{"formula": "Ti4AlBi2", "sg": "I4/mcm", "xc": "r2SCAN meta-GGA", "atomic volume [Å³ per atom]": 20.4}
{"formula": "AlLiMgPd", "sg": "F-43m", "xc": "r2SCAN meta-GGA", "atomic volume [Å³ per atom]": 15.2}
{"formula": "Mo8O48PrSc15", "sg": "Fmm2", "xc": "r2SCANh", "atomic volume [Å³ per atom]": 11.8}
{"formula": "F48Mo8SrY7", "sg": "P-1", "xc": "r2SCAN+U", "atomic volume [Å³ per atom]": 18.2}
{"formula": "calcium selenate", "sg": "I41/a", "xc": "HSE06 hybrid DFT", "atomic volume [Å³ per atom]": 12.5}
{"formula": "1T-TiTe2", "sg": "P-3m1", "xc": "optB86b-vdW", "atomic volume [Å³ per atom]": 26.5, "measured": "volume 26.76 Å³/atom (diffraction)"}
{"formula": "Co7O48SnSr16Te8", "sg": "P-1", "xc": "r2SCAN+U", "atomic volume [Å³ per atom]": 12.9}
{"formula": "Al4TiO8", "sg": "C2/m", "xc": "r2SCAN meta-GGA", "atomic volume [Å³ per atom]": 10.2}